Computed values

[MACE-MPA-0+D3(BJ) (machine-learned potential)] trigonal ordered Hf0.25Zr0.25Ti0.5S2 (No. 156), under uniaxial strain of -1% in the [11-20] direction: cell volume per atom = 20 Å^3/atom
[PET-OMat-S (machine-learned potential)] rhombohedral As1 B2 N1 (No. 160): cell volume per atom = 10 Å^3/atom
[MACE-MPA-0 (machine-learned potential)] Ta2NbAsP2 (Amm2), -1% uniaxial strain along [001]: cell volume per atom = 16 Å^3/atom
[PBEsol] tetragonal Be1 Sb4 Si2 Zn1 (No. 82): cell volume per atom = 26 Å^3/atom
[HSE03] In2GeS (R-3m): cell volume per atom = 23 Å^3/atom
[PBEsol] HfMoSn2S8 (C2/m): cell volume per atom = 22 Å^3/atom
[PBEsol] tetragonal Ag3 Br1 Cl3 Na1 (No. 123): cell volume per atom = 21 Å^3/atom
[r2SCAN+rVV10] Zr4GeSi (I422): cell volume per atom = 20 Å^3/atom
[MACE-MPA-0 (machine-learned potential)] CaCd3Al (I4mm), at 2 GPa: cell volume per atom = 24 Å^3/atom
[PBEsol] hexagonal Al1 Ga1 In1 N3 (No. 186): cell volume per atom = 12 Å^3/atom
[MACE-MPA-0 (machine-learned potential)] orthorhombic Ge1 Mg1 O2 S2 Zn2 (No. 25): cell volume per atom = 19 Å^3/atom
[PBEsol] trigonal Ag1 H6 Ir1 K2 (No. 164): cell volume per atom = 15 Å^3/atom
[optB86b-vdW] orthorhombic O2 Si1 (No. 72), at a pressure of 6 GPa: cell volume per atom = 11 Å^3/atom; vs measured: O2 Si1 (P3221) at ambient pressure: volume 12.56 Å³/atom (298 K, diffraction)
[PBEsol] diamond (C), under uniaxial strain of +1.2% in the [111] direction: cell volume per atom = 6 Å^3/atom; vs measured: unstrained C (Fd-3m): volume 5.67 Å³/atom (303 K, diffraction)
[r²SCAN] BaMgAu2Zn2 (P-3m1): cell volume per atom = 23 Å^3/atom
[MACE-MPA-0 (machine-learned potential)] trigonal As1 In3 N1 Sb1 (No. 156), under uniaxial strain of -1% in the [1-100] direction: cell volume per atom = 27 Å^3/atom
[PBEsol] trigonal Cs2 F6 Pb1 (No. 164): cell volume per atom = 20 Å^3/atom
[WC] cubic Ag1 Ca1 Cu4 (No. 216): cell volume per atom = 15 Å^3/atom
[PET-OMat-S (machine-learned potential)] rhombohedral Ge4 Pb1 (No. 160): cell volume per atom = 28 Å^3/atom
[PET-OMat-S (machine-learned potential)] IrCoGe4 (P4/mmm): cell volume per atom = 16 Å^3/atom
[r²SCAN] Ta2O5 (C2/m), at 3 GPa: cell volume per atom = 13 Å^3/atom; vs measured: Ta2O5 (Pmmm) at ambient pressure: volume 12.73 Å³/atom (diffraction)
[rigid-ion Morse (force field)] rutile SnO2, -0.75% (100) biaxial strain: cell volume per atom = 12 Å^3/atom; vs measured: unstrained SnO2 (P42/mnm): volume 11.91 Å³/atom (diffraction)
[LDA] epsilon-InSe, under uniaxial strain of +1.5% in the [11-20] direction: cell volume per atom = 28 Å^3/atom
[MACE-MPA-0 (machine-learned potential)] AcLaTl2Se2S2 (P2/m): cell volume per atom = 32 Å^3/atom
[r2SCAN+rVV10] triclinic Br2 Ga1 I1 (No. 2), at a pressure of 6 GPa: cell volume per atom = 27 Å^3/atom
[PBEsol] h-MgO, +1.5% (11-20) biaxial strain: cell volume per atom = 11 Å^3/atom; vs measured: unstrained MgO (Fm-3m): volume 9.35 Å³/atom (300 K, diffraction)
[PET-OMAD-S (machine-learned potential)] stannite Cu2ZnSiTe4 (I-42m), -0.75% uniaxial strain along [110]: cell volume per atom = 26 Å^3/atom
[EAM (force field)] face-centered cubic Pd: cell volume per atom = 15 Å^3/atom; vs measured: volume 14.75 Å³/atom (diffraction)
[SevenNet-l3i5 (machine-learned potential)] Pd3Al (P4/mbm): cell volume per atom = 15 Å^3/atom
[PBEsol] CsBeAs (P-6m2): cell volume per atom = 25 Å^3/atom
[HISS] tetragonal Al1 Zr2 (No. 140): cell volume per atom = 21 Å^3/atom
[PBEsol] triclinic Bi4 O7 (No. 2), +1% (001) biaxial strain: cell volume per atom = 16 Å^3/atom; vs measured: unstrained Bi4 O7 (P-1): volume 15.47 Å³/atom (diffraction)